First-principles data

r²SCAN+D3(BJ) predicts that the (11-20) surface of CsNaPH (P3m1) (10.2 Å film) has an IP of 2.88 eV.

BEEF-vdW predicts that a neutral S vacancy (site 6 of 6) in Zn7S6Te (R3m, #160) (42-atom supercell, referenced to the pure elements) (remark: doubtful: it includes the strain energy of another functional's geometry) has an energy of formation of 3.09 eV.

DFT-PBEsol predicts that the (001) face of ScYN2 (I4_1/amd, #141) (film 7.0 angstroms in thickness) has a conduction band minimum below the vacuum level of 3.05 eV.

DFT (r2SCAN) predicts that Li incorporated on the Zn sublattice in ZnCuNiSr (R3m, #160) (1-in-8 replacement) has a near-Fermi-level density of states (DOS, window half-width ≈ 0.4 eV) of 0.477 states/eV per atom.

DFT-PBEsol predicts that the (11-20) face of BiCaBa2O6 (R-3, #148) (film 12.3 angstroms in thickness) has an E_vac − EF of 5.98 eV.

r²SCAN+rVV10+SOC predicts that Pb incorporated on the In sublattice in In2Ti5N3 (R-3m, #166) (1-in-8 replacement) (remark: doubtful: it includes the strain energy of another functional's geometry) has a substitutional energy of 0.78 eV.

DFT-PBEsol gives the (100) surface of RuIr2Co (I4/mmm) (3.7 Å film) a γ_surf of 3.29 J/m².

hybrid DFT (HSE06) gives Re incorporated on the Se sublattice (site 2 of 2) in γ-GaSe (R3m, #160) (1-in-14 replacement) a theoretical widest band gap in the vicinity of the Fermi level of 1.171 eV, a theoretical HOMO-LUMO energy gap ΔEHL of 1.171 eV and a total magnetic moment per cell of 3 μ_B. Measurements on undoped GaSe (R3m) find a band gap of 2.0 eV.

HISS gives the (100) surface of Li2EuGeS4 (I-42m) (16.2 Å film) (remark: doubtful: it includes the strain energy of another functional's geometry) a γ_surf of 0.46 J/m².

DFT (LDA) gives Lu incorporated on the Pb sublattice in PbSe2 (I4/mcm, #140) (1-in-8 replacement) (remark: doubtful) a substitutional energy of -2.91 eV.

hybrid DFT (HSE06) gives LaBa8 (I4/mmm, #139) a theoretical band gap Eg of 0.00 eV.

hybrid DFT (HSE06) predicts that BaH2Cu3V2O10 (C2/m, #12) (remark: not the ground state) has a theoretical HOMO-LUMO energy gap ΔEHL of 3.167 eV and a maximum local spin moment of 0.784 μ_B.

PBEsol+DMFT predicts that PdCo2Se4 (C2/m, #12) has a largest local d moment surviving at long times in the paramagnet of 0.134 μ_B, a max. instantaneous d moment of 1.379 μ_B and a quasiparticle mass renormalisation of 1.234.

DFT (r2SCAN) predicts that Cu2Ni3Ca (Cmmm, #65) has a length of lattice vector a of 4.911 Å, a lattice parameter b of 8.515 Å, a lattice constant c of 3.956 Å, a crystal density of 6.891 g/cm³, a ⟨dNN⟩ of 2.501 Å and an average distance between Cu and its 6 nearest neighbours of 2.434 Å.

DFT (r2SCAN) predicts that SnZnKCs (P2_1/m, #11) has a length of lattice vector a of 6.559 Å, a lattice parameter b of 6.465 Å and a lattice constant c of 7.887 Å.

PET-MAD-S 1.6 (machine-learned potential) predicts that SnScGe2 (Cmcm, #63) has a highest Γ-point phonon frequency of the simulation cell of 240.7 1/cm.

r²SCAN+rVV10 predicts that neutral antisite Zn on the Cr sublattice in CrZnScO4 (Imma, #74) (28-atom supercell, referenced to the pure elements) has an energy of formation of 3.12 eV.

MACE-MPA-0 (machine-learned potential) predicts that As incorporated on the P sublattice in hexagonal Cu3P (1-in-6 replacement) has a substitutional energy of 0.39 eV.

DD-RSH-CAM gives a neutral Li vacancy in Ta2LiNaS4 (P-3m1, #164) (72-atom supercell) (remark: doubtful) a total magnetic moment per cell of 1 μ_B.

r²SCAN+rVV10+SOC predicts that a neutral Zn vacancy (site 1 of 2) in Zn4Pt5Zr (P4/mmm, #123) (40-atom supercell) has a near-Fermi-level density of states (DOS, window half-width ≈ 0.4 eV) of 0.359 states/eV per atom.

DFT-PBEsol predicts that ZnCuHfMg (F-43m, #216) has a second-order elastic constant C44 of 77.78 GPa, a Poisson's ratio from the Hill-averaged bulk and shear moduli of 0.279, a longitudinal wave speed cL in a polycrystal of 4.570 km/s, an isotropic aggregate VS of 2.531 km/s and a ΘD (elastic) of 332.8 K.

DFT-PBEsol gives Zn2HgS2Se (P3m1, #156) a formation enthalpy of -0.54 eV atom⁻¹.

r²SCAN+D3(BJ)-ATM gives the (100) face of AgSbS (Pnma, #62) (film 6.2 angstroms in thickness) a γ_surf of 0.39 J/m².

DFT (r2SCAN) gives Hg2Zn4S5Se (P3m1) a theoretical widest band gap in the vicinity of the Fermi level of 1.062 eV and a theoretical HOMO-LUMO energy gap ΔEHL of 1.062 eV.

r²SCAN+SOC predicts that Ag incorporated on the Cu sublattice (site 3 of 4) in ZnCu8Mg3 (Cm, #8) (1-in-24 replacement) (remark: doubtful: it includes the strain energy of another functional's geometry) has a substitutional energy of 0.39 eV.

DFT-PBEsol gives the (11-20) face of Pb4GeTe5 (R-3m, #166) (film 6.7 angstroms in thickness) (remark: doubtful) an E_vac − EF of 4.43 eV.

hybrid DFT (HSE06) gives InRbP (C2/m, #12) a formation enthalpy of -0.43 eV atom⁻¹.

mBEEF gives In2SeS (Pmn2_1, #31) (remark: doubtful: it includes the strain energy of another functional's geometry) a formation enthalpy of -0.55 eV atom⁻¹.

MS0 predicts that a neutral Ga vacancy in GaCu4Ge (C2/m, #12) (24-atom supercell) has a near-Fermi-level density of states (DOS, window half-width ≈ 0.4 eV) of 0.283 states/eV per atom.

HSE06+D3(BJ) predicts that Ta2TiPt2Se10 (P1) has a near-Fermi-level density of states (DOS, window half-width ≈ 0.4 eV) of 0.229 states/eV per atom.

DFT (r2SCAN) gives Sn incorporated on the Si sublattice in Mo2LaSi2C (P4/mmm, #123) (1-in-8 replacement) a near-Fermi-level density of states (DOS, window half-width ≈ 0.4 eV) of 0.483 states/eV per atom.

DFT (r2SCAN) predicts that a neutral K self-interstitial in RuAgKF6 (P312, #149) (27-atom supercell) has a total magnetic moment per cell of 5 μ_B and a maximum local spin moment of 1.137 μ_B.